crystal & symmetry & system & measured & functional & result \\
\hline
Zn3Ge2Te5 & Cm & - & - & r2SCAN+rVV10 & magnetic moment per atom 0.00 Bohr magnetons per atom \\
rhombohedral calcium monouranate & - & - & - & r2SCAN+U & computed smallest direct band-gap energy E$_{g}$,dir 2.93 eV \\
Cu64O & Amm2 & - & - & r2SCAN & formation enthalpy 0.01 eV per atom \\
NiPt$_{2}$Sn$_{4}$ & R-3m & - & - & r2SCAN & shear modulus G 43 GPa; Young's modulus of elasticity 116 GPa \\
Nb$_{5}$O$_{12}$V$_{4}$ & Pm & - & - & r2SCAN+DMFT at 600 K with no U on the anions & optical spectral weight ratio SW_DMFT/SW_band (0.5 eV cutoff) 12 %; daylight transmittance of a 10 nm film of the metal from dynamical mean-field theory 55 %; α$_{sol}$ (flat metal surface, DMFT) 72 %; DMFT-calculated linear absorption coefficient for 633 nm light 20.4 per μm; reflectivity at 633 nm (DMFT) 28 %; PM-state gap in the DMFT optical-response calculation 0.0 eV \\
BaCsSb & P6$_{3}$/mmc & - & - & r2SCAN & formation enthalpy -0.99 eV per atom \\
Te$_{5}$Y$_{3}$ & Pmmm & - & - & r2SCAN+rVV10 & bulk modulus K 53 GPa \\
Be$_{3}$FeMo$_{2}$Ta$_{6}$ & P-3m1 & - & - & r2SCAN & magnetic moment per atom 0.00 Bohr magnetons per atom \\
Ba4Bi3HgO12 & R-3c & - & - & r2SCAN+rVV10 & formation enthalpy -1.96 eV per atom \\
CdCo$_{4}$Sc (110) surface & F-43m & - & - & r2SCAN & specific surface energy 1.97 J m-2 \\
BaHMn$_{2}$NTe$_{2}$ & Imm2 & - & - & r2SCAN & magnetic moment per atom 0.00 Bohr magnetons per atom \\
Cu$_{2}$Mn$_{2}$S$_{3}$ & Cmc2$_{1}$ & temperature: 300 & - & Boltzmann equation in PET-OMat, on a structure that the potential relaxed and DFT didn't & MLIP-BTE fraction of phonon thermal conductivity arising from intermode tunneling at 300 K 8.41 %; four-phonon scattering fraction for heat-carrying phonons at 300 K (BTE, MLIP) 20.8 %; phonon MFP at 50% of cumulative κ$_{L}$ at 300 K from the Boltzmann transport equation with an MLIP 13.9 nm; MLIP lattice thermal conductivity in the a direction at 300 K from the phonon BTE 2.24 W/(m·K); κ$_{L}$ along b at 300 K (BTE, MLIP) 2.18 W/(m·K); phonon thermal conductivity along the c axis at 300 K from the BTE with an ML potential 1.36 W/(m·K) \\
CuIn$_{3}$Ru$_{2}$Zr$_{3}$ (30-31) surface & P-62m & - & - & r2SCAN & specific surface energy 1.63 J m-2 \\
divanadium pentoxide (V$_{2}$O$_{5}$) & Pnma & - & V2O5 (Pmmn): volume = 12.65 Å³/atom (diffraction) & r2SCAN+rVV10 & volume 12.4 A^3/atom \\
K3OI & Pm-3m & - & volume = 29.49 Å³/atom (diffraction) & r2SCAN & volume 29.7 A^3/atom \\
In$_{2}$Sn$_{2}$Te$_{3}$ & R-3m & - & - & vdW-DF-cx & formation enthalpy -0.24 eV per atom \\